Calculated properties

* lead telluride (PbTe) (P6_3/mmc), +1.6% strain applied along the [11-20] axis: DFT (LDA) average volume per atom 33.3 Å³/atom [experiment: unstrained PbTe (Fm-3m): volume = 33.73 Å³/atom (diffraction)]